Calculated properties

r2SCAN+rVV10 predicts that CsAs4O6F (space group C2/m) has a mean atomic volume of 17 Å³ per atom.

DFT (r2SCAN) gives HfVN (space group P4/nmm, #129) a mean atomic volume of 12 Å³ per atom.

DFT-PBE gives ScTaIr2 (space group P42/mmc) a mean atomic volume of 17 Å³ per atom.

r2SCAN+rVV10 gives CdFe2Se4 (space group P222, #16) a mean atomic volume of 26 Å³ per atom.

r2SCAN+rVV10 predicts that YZrI6 (space group R32) has a mean atomic volume of 40 Å³ per atom.

DFT (r2SCAN) gives BaNpN2 (space group P6_3/mmc, #194) a mean atomic volume of 18 Å³ per atom.

optB86b-vdW gives SbCl5 (space group P63/mmc) a mean atomic volume of 31 Å³ per atom. Experimentally, SbCl5 (P63/mmc) has a volume of 31.50 Å³/atom (diffraction).

hybrid DFT (HSE06) gives CaCuSb (space group P6_3/mmc, #194) a mean atomic volume of 24 Å³ per atom. In experiments on it, the volume is 23.29 Å³/atom (diffraction).

r2SCANh predicts that SrLu2Al2O7 (space group Cmcm) has a mean atomic volume of 11 Å³ per atom.

DFT (r2SCAN) gives ZrWCoB6 (space group Pmma) a mean atomic volume of 9 Å³ per atom.

r2SCAN+rVV10 gives Pb2InTaO6 (space group Fm-3m) a mean atomic volume of 14 Å³ per atom.

r2SCAN+rVV10 predicts that OsBi4Br2 (space group C2/m, #12) has a mean atomic volume of 32 Å³ per atom.